DFT results

Q: What does r²SCAN give for the (101) surface of Li2SnSiS4 (space group I-42m)?
A: The VBM depth below vacuum is 5.41 eV.

Task: estimate the r2SCAN, against HSE06's band edges result for a sodium atom occupying a magnesium lattice site in orthorhombic MgPb2O5 (space group Cmcm).
Answer: EC − ED 0.06 eV, acceptor level above the VBM 1.38 eV and deepest defect level measured from the nearest band edge 0.52 eV

Q: What does r2SCANh give for La7Ti8RuSb8O48 (space group P312) (remark: the magnetic order is undecided)?
A: The magnetic moment is 0.07 Bohr magnetons per atom.

Q: What does r2SCAN+rVV10 give for RbPt2Te3 (space group R-3m)?
A: The magnetic moment is 0.00 Bohr magnetons per atom.

Q: What does r²SCAN give for the (100) surface of Sr3Nb4O12 (space group Im-3m)?
A: The ΔE_ads of undissociated CH4 at the r²SCAN level is -0.20 eV.

Q: What does r²SCAN give for SrRuF6 (space group P-1)?
A: The atomic volume is 12.8 Å³/atom.

Q: What does DD-r2SCANH with spin-orbit coupling give for monoclinic HgAg2SiSe2S2 (space group C2)?
A: The DD-r2SCANH minimum direct gap minus fundamental gap is 0.14 eV.

Q: What does r²SCAN give for tetragonal Ga2Cu9Ca (space group I41/amd)?
A: The bulk modulus B0 is 117 GPa.

Q: What does r²SCAN give for hexagonal Hf3GaN2 (space group P63/mmc)?
A: The E_form is -1.43 eV atom⁻¹.

Q: What does r²SCAN give for the (1 1 -1) monoclinic Rb2SiS3 surface (space group C2/m)?
A: The ΔE_ads of undissociated H2 at the r²SCAN level is -0.06 eV.

Q: What does r²SCAN give for the (1 0 0) orthorhombic Al2CTe surface (space group Pna21)?
A: The E_surf is 1.04 J m-2.

Q: What does r2SCAN+rVV10 give for the (10-12) surface of K6Na3AlSb4 (space group P63/mmc) (remark: may be polar)?
A: The E_surf is 0.40 J m-2.

Q: What does r²SCAN give for orthorhombic CuHf2Ge4 (space group Cmcm)?
A: The ρ is 10.03 g cm⁻³, the E_compound − E_competing phases is -7 meV atom⁻¹, the cohesive energy (E_coh) is 5.04 eV atom⁻¹ and the Fermi-level density of states is 0.26 per eV per atom.

Q: What does r2SCAN+U give for monoclinic Mn2O5P (space group C2/c)?
A: The atomic volume is 11.6 Å³/atom.

Task: estimate the r²SCAN result for tetragonal RuNdAsO (space group P4/nmm).
Answer: atomic volume 17.5 Å³/atom

Task: estimate the r²SCAN result for the (0 1 0) orthorhombic Cu32Ba16O31Se surface (space group Imm2).
Answer: E_surf 0.90 J m-2

Q: What does the study of doping limits (r2SCAN, against HSE06's band edges) give for tetragonal Au2Sr4BaO8 (space group I4/mmm)?
A: The EC − EF at the n-type doping limit is 0.936 eV and the Fermi-level limit for hole doping, measured upward from the top of the valence band is 0.48 eV.

Task: estimate the a hybrid's calculation of manganese's light (HSE06 ΔSCF on r2SCAN+U's structure, scaled to measurement) result for triclinic NbTi8AlCa10Si10O50 (space group P-1).
Answer: emission energy Eem of Mn²⁺ 1.999 eV

Task: estimate the r2SCAN+rVV10 result for tetragonal ZnHg2MgTe4 (space group I-4).
Answer: bulk modulus B0 44 GPa

Task: estimate the r²SCAN result for monoclinic RuZr15Si16 (space group C2).
Answer: ρ 5.74 g cm⁻³, E_compound − E_competing phases 67 meV atom⁻¹, cohesive energy (E_coh) 6.09 eV atom⁻¹ and Fermi-level density of states 0.44 per eV per atom

Task: estimate the r²SCAN result for the (2 0 1) tetragonal SnCu2Lu2 surface (space group P4/mbm).
Answer: E_vac − EF 3.73 eV

Task: estimate the r2SCAN+rVV10 result for trigonal ZnNi8 (space group P-31m).
Answer: E_form -0.04 eV atom⁻¹

Q: What does HSE give for SrCo2O4 (space group P21/m)?
A: The calculated smallest direct gap is 2.73 eV and the calculated band gap in the presence of spin-orbit coupling is 2.74 eV.

Task: estimate the r²SCAN result for the (10-12) surface of SrCa2O3 (space group P-3m1).
Answer: EA (semi-local DFT) 0.20 eV and depth of the valence band maximum below the vacuum level in semilocal DFT 4.16 eV